DFT results

r²SCAN predicts that Fe2Hg2OF6 [Fd-3m] has a maximum atom-resolved spin moment of 3.890 μ_B.

PBEsol gives HfTiVN3 [P3m1] a density ρ of 9.080 g/cm³, an average nearest-neighbor distance of 2.116 Å, a unit-cell edge length a of 3.038 Å, a lattice parameter c of 7.303 Å and an average of the 6 shortest interatomic distances from the V site of 2.092 Å.

MACE-MPA-0 (machine-learned potential) gives HfAl2SrO6 [P-3m1] a C44 of 97.65 GPa.

r²SCAN gives Zn3V2O8 [Cmce] (+2.4% biaxial strain in the (100) plane) an energy relative to the unstrained structure of 8.626 meV atom⁻¹ and an average in-plane stress (tensile positive) of 5.309 GPa.

PBEsol predicts that VTaO5 [I4mm] (under 5 GPa pressure) has a unit-cell edge length a of 5.069 Å, a lattice parameter c of 8.934 Å, a density ρ of 4.513 g/cm³, an average nearest-neighbor distance of 1.778 Å, a min. V–1NN distance of 1.728 Å and a longest V–neighbour distance in the first coordination sphere of 1.783 Å.

PET-OMat-S (machine-learned potential) gives GaB3Sb4 [Amm2] a G_VRH of 48.65 GPa, a VRH Young's modulus of 120.0 GPa, a polycrystalline Poisson's ratio ν (Hill average) of 0.233, an empirical-model Hv of 7.347 GPa, a longitudinal acoustic velocity (polycrystalline average) of 4.913 km/s and a shear sound speed (polycrystalline) of 2.898 km/s.

LAK predicts that NbZrB4 [P6/mmm] has a calculated energy band gap of 0.00 eV.

In the lab, unstrained ZnS (wurtzite 10H, P63mc) shows a = 3.824, c = 31.2 Å. In the lab, unstrained ZnS (wurtzite, P63mc) shows a density of 4088 kg/m³ (298 K). PBEsol gives 10H-zinc sulfide (uniaxial strain ε = +1.5% along [11-20]) a unit-cell edge length a of 3.784 Å, a lattice parameter c of 30.84 Å, a density ρ of 4.189 g/cm³, an average nearest-neighbor distance of 2.320 Å, a min. S–1NN distance of 2.319 Å and a longest S–neighbour distance in the first coordination sphere of 2.328 Å.

PBEsol gives a sheet of In6Se5S (+2.4% biaxial strain in its plane) an average nearest-neighbor distance of 2.625 Å, a geometric thickness (center to center of the outermost atoms) of 5.276 Å, a min. S–1NN distance of 2.552 Å and a longest S–neighbour distance in the first coordination sphere of 2.552 Å.

GW (G0W0@PBE) predicts that W2Mo2S7Se [P3m1] has a calculated energy band gap of 1.06 eV.

Experimentally, unstrained PbSnO3 (Fd-3m) has a band gap of 2.8 eV (powder, UV-vis diffuse reflectance). PW91+SOC gives PbSnO3 (lead metastannate) [Pm-3m] (in the unit cell of PbTiO3) a calculated energy band gap of 2.75 eV.

PBEsol predicts that CoMnSr2O6 [P4/mmm] (uniaxial strain ε = -3% along [110]) has a unit-cell edge length a of 5.328 Å, a lattice parameter c of 3.765 Å, a density ρ of 5.988 g/cm³, an average nearest-neighbor distance of 2.022 Å, a min. Co–1NN distance of 1.848 Å and a longest Co–neighbour distance in the first coordination sphere of 1.943 Å.

PBE gives LuNbO4 (lutetium niobate) [Pmc21] a formation energy per atom of -3.02 eV atom⁻¹.

LAK predicts that TiFeO3 [R3c] has a magnetic moment of 0.80 μB/atom.

PBEsol gives ordered Ta0.5Nb0.5N [P-3m1] (P-3m1 chemical order, 12% hetero-pairs) a density ρ of 12.02 g/cm³, an average nearest-neighbor distance of 2.190 Å, a unit-cell edge length a of 2.950 Å and a lattice parameter c of 22.13 Å.

MACE-MPA-0 (machine-learned potential) predicts that NbCr2N3 [Immm] has a bulk elastic modulus of 229 GPa.

WC gives a 2D slab of MoO3 (molybdenum trioxide) (under an in-plane biaxial strain of +2%) an ionization potential (IP) of 8.30 eV.

In the lab, Mo0.5W0.5Se2 (monolayer, P63/mmc) shows an optical gap of 1.65 eV (monolayer, 12 K, photoluminescence). PBE0@PBE predicts that WMoSe4 [P-6m2] (+1.2% shear strain between [1-100] and [11-20]) has a calculated energy band gap of 1.85 eV.

LDA predicts that a sheet of As (remark: doubtful: it relaxed to a cell whose proportions differ from the given one's by over 8%) has an ionization potential (IP) of 3.84 eV.

LDA gives CuScO2 (copper scandium oxide) [P63/mmc] (in the unit cell of CuInO2) a C33 of 327.4 GPa, a C44 of 30.62 GPa, a polycrystalline Poisson's ratio ν (Hill average) of 0.299, a longitudinal acoustic velocity (polycrystalline average) of 6.453 km/s, a shear sound speed (polycrystalline) of 3.457 km/s and a Debye temperature derived from elastic moduli of 485.3 K.

PBE gives ordered Sn0.25Si0.75C [Amm2] (uniaxial strain ε = +3% along [001]) a calculated energy band gap of 0.71 eV.

HSE06@PBE predicts that ZrHf2S6 [P-3m1] (+1.5% uniaxial deformation along [1-100], cell otherwise fixed) has a calculated energy band gap of 1.74 eV.

PET-OMat-S (machine-learned potential) predicts that Ru5Nb4Ti [P4/mmm] (shear strain of +1.8% between the [001] and [100] directions) has an energy relative to the unstrained structure of 0.984 meV atom⁻¹ and a shear stress of 1.105 GPa.

PBEsol gives Al2NP [P3m1] a G_VRH of 56.00 GPa, a VRH Young's modulus of 144.8 GPa, a C11 of 186.7 GPa, a C12 of 79.24 GPa, a C13 of 68.48 GPa and a C33 of 251.5 GPa.